rhombohedral C2CaCdO6 in R-3, +1.5% (10-10) biaxial strain by PBEsol -> hole mass (harmonic mean over directions) 1.892 m_e, energy relative to the unstrained cell 1.619 meV/atom, mean in-plane stress, positive in tension 1.717 GPa
orthorhombic Al3B5N8 in Pmm2, P = 1 GPa by HSE06 -> calculated smallest direct gap 4.173 eV
rhombohedral CdI2 (cadmium diiodide) in R-3m by rVV10 -> elastic constant C33 27.07 GPa, elastic constant C44 6.01 GPa
orthorhombic ordered YAlGe0.5Si0.5 in Amm2 by PBEsol -> density of states within about 0.2 eV of the Fermi level 0.277 states/eV per atom
HfSiO4 in Fmmm by MACE-MPA-0 (machine-learned potential) -> formation energy -3.15 eV/atom [observed: HfSiO4 (I41/amd): formation enthalpy = -2050 kJ/mol (powder, 298 K, drop solution calorimetry)]
rhombohedral HNaNb2O6 in R3 by SevenNet-l3i5 (machine-learned potential) (remark: without LO-TO splitting) -> highest zone-center phonon 1316 cm-1
cubic CaTiO3 (calcium titanium trioxide) in Pm-3m by HSEsol -> calculated band gap 3.25 eV [observed: CaTiO3 (orthorhombic perovskite, Pnma): band gap = 3.5 eV]
rock-salt calcium monotelluride in Fm-3m by PET-OMat-S (machine-learned potential) -> volume 32.8 Å³/atom [observed: volume = 31.93 Å³/atom (diffraction)]
SnGe2SeTe2 in P3m1, +1.5% biaxial strain in the (0001) plane by PBEsol -> volume 26.6 Å³/atom
cubic cadmium difluoride by r2SCAN -> formation energy -2.49 eV/atom [observed: formation enthalpy = -700.4 kJ/mol (C1 (fluorite), 298.15 K)]
tetragonal Al2BaO6Ti in P4/mmm by PBE -> hole mass (harmonic mean over directions) 1.774 m_e
trigonal Mo2TaTe8W in P3m1 by vdW-DF2 (remark: doubtful: it includes the strain energy of another functional's geometry) -> formation energy 0.09 eV/atom
tetragonal CuIn5Se8 in P-42m by PBEsol -> lattice constant a 5.752 Å, lattice constant c 11.43 Å, density 5.574 g/cm³, mean distance to the nearest neighbour 2.526 Å, shortest distance from Cu to its first shell of neighbours 2.415 Å, longest distance from Cu to its first shell of neighbours 2.415 Å
monoclinic O9Pb3SnTi2 in Cm, uniaxially strained by +0.5% along [010] by PBE0 (remark: doubtful: the cell may not be fully relaxed) -> calculated smallest direct gap 4.609 eV
hexagonal ordered Si0.5Ge0.5 in P63/mmc by PBE -> formation energy 0.35 eV/atom
awaruite (FeNi3), uniaxial ε_[111] = +1.5%, ε⊥ = 0 by PBEsol -> calculated band gap 0.00 eV
cubic BaTiO3 in Pm-3m, -1.5% biaxial strain in the (001) plane by rigid-ion Morse (force field) -> energy relative to the unstrained cell 3.940 meV/atom, mean in-plane stress, positive in tension -3.358 GPa
monoclinic GaNaO6Si2 in C2/c, uniaxially strained by +1.5% along [010] by PET-OMat-S+D3(BJ) (machine-learned potential) -> energy relative to the unstrained cell 1.179 meV/atom, uniaxial stress, positive in tension 2.365 GPa
rhombohedral Pb3S8Si in R-3m by PET-OMAD-S (machine-learned potential) -> volume 23.3 Å³/atom
monoclinic ordered MoS0.75Se1.25 in Pm, uniaxially strained by +0.5% along [100] by PBE+D3(BJ) -> lattice constant a 5.612 Å, lattice constant b 3.225 Å, lattice constant c 12.56 Å, density 6.391 g/cm³, mean distance to the nearest neighbour 2.454 Å, shortest distance from S to its first shell of neighbours 2.399 Å
cubic Ba2O6SnTi in Fm-3m, +2.4% (001) biaxial strain by PBEsol (remark: doubtful) -> static dielectric constant 49.1
tetragonal PbTe2Zn in I4/mcm, P = 4 GPa by PBEsol -> lattice constant a 7.668 Å, lattice constant c 6.856 Å, density 8.696 g/cm³, mean distance to the nearest neighbour 2.804 Å, shortest distance from Zn to its first shell of neighbours 2.645 Å, longest distance from Zn to its first shell of neighbours 2.645 Å
α-caesium lead bromide by r2SCAN -> lattice constant a 5.933 Å, density 4.610 g/cm³, mean distance to the nearest neighbour 3.212 Å, shortest distance from Br to its first shell of neighbours 2.966 Å, longest distance from Br to its first shell of neighbours 2.966 Å [observed: a = 5.874 Å (perovskite, high-temperature form); CsPbBr3 (orthorhombic, Pnma): density = 4.86 g/cm³]
delafossite CuInO2 in R-3m, +2% biaxial strain in the (0001) plane by PBE -> lattice constant a 3.415 Å, lattice constant c 17.27 Å, density 6.011 g/cm³, mean distance to the nearest neighbour 1.940 Å, shortest distance from In to its first shell of neighbours 2.225 Å, longest distance from In to its first shell of neighbours 2.225 Å [observed: unstrained CuInO2 (delafossite, R-3m): a = 3.292, c = 17.388 Å]
monoclinic B4CoFePt2 in Pm, -1.6% (100) biaxial strain by LDA -> lattice constant a 3.872 Å, lattice constant b 2.971 Å, lattice constant c 6.196 Å, density 12.77 g/cm³, mean distance to the nearest neighbour 1.948 Å, shortest distance from B to its first shell of neighbours 1.797 Å
monoclinic CNNbTa in Cm, uniaxially strained by +2.4% along [100] by optB88-vdW -> volume 11.4 Å³/atom
LaSi2NbO8 in I-4m2 by PBE (remark: without LO-TO splitting) -> highest zone-center phonon 1006 cm-1
monoclinic Al2CoRh in C2/m by PBEsol (remark: not the ground state) -> density of states within about 0.2 eV of the Fermi level 0.768 states/eV per atom, mean Fermi velocity 3.685 10⁵ m/s, spin polarisation near the Fermi level -6.19 %, shear modulus (Hill average) 71.09 GPa, Young's modulus (Hill average) 187.0 GPa, largest spin moment on one atom 0.591 μB
trigonal ordered InSe0.75S0.25 in P3m1, +1.2% (0001) biaxial strain by PBE+D3(BJ) -> calculated band gap 0.17 eV
fcc platinum, P = 1.5 GPa by MACE-MPA-0 (machine-learned potential) -> volume 15.6 Å³/atom [observed: Pt (Fm-3m) at ambient pressure: volume = 15.09 Å³/atom (diffraction)]
monoclinic AuInO6P2 in C2 by PBE+D3(BJ) -> mean distance from the Au site to its 2 nearest neighbours 2.168 Å
HfTiSi2 in P21/m by MACE-MPA-0 (machine-learned potential) -> volume 16.0 Å³/atom